DFT results

## FeZnTe2 (iron zinc telluride) (space group P-4m2)
r2SCAN+rVV10 results
remark: doubtful
DOS within ~0.4 eV of EF: 0.461 states/eV per atom

## SnGe3Si2N8 (space group Pm)
PBE results
lattice parameter a: 8.052 Å
unit cell dimension b: 3.097 Å
lattice parameter c: 8.140 Å
ρ: 4.741 g cm⁻³
avg. NN distance rNN: 1.802 Å
∠(a, c) of the conventional cell: 119.4 degrees

## SiSn (space group P-3m1)
RPBE results
DOS within ~0.2 eV of EF: 0.301 states/eV per atom

## NaLiTe2 (sodium lithium telluride) (space group P3m1)
WC results
heat of formation: -0.67 eV per atom

## B2 AuCd (space group Pm-3m)
PBE+D3(BJ) results
DOS within ~0.2 eV of EF: 0.246 states/eV per atom
mean magnitude of the group velocity on the Fermi surface: 14.96 10⁵ m/s
elastic constant C11: 109.1 GPa
elastic constant C12: 112.3 GPa
elastic constant C44: 53.48 GPa
experiment: C11 90.3 GPa (bcc, single crystal, ordered), C12 82.9 GPa (bcc, single crystal, ordered), C44 43.9 GPa (bcc, single crystal, ordered)

## 8H-ZnS (space group P6_3mc)
Stillinger-Weber (force field) results
volume per atom: 19.7 Å³ per atom
experiment: volume 19.71 Å³/atom (8-layer polytype, diffraction)

## FeBiLaScO6 (space group R3), +0.8% biaxial strain in the (0001) plane
PBEsol results
maximum spin magnetic moment on a single atom: 3.932 μ_B
strain energy per atom: 1.393 meV/atom
mean in-plane stress (negative in compression): 2.350 GPa

## LaFePtGe2 (lanthanum iron platinum germanide) (space group I-4m2)
MACE-MPA-0 (machine-learned potential) results
lowest zone-center optical phonon frequency (negative if imaginary): 76.59 cm⁻¹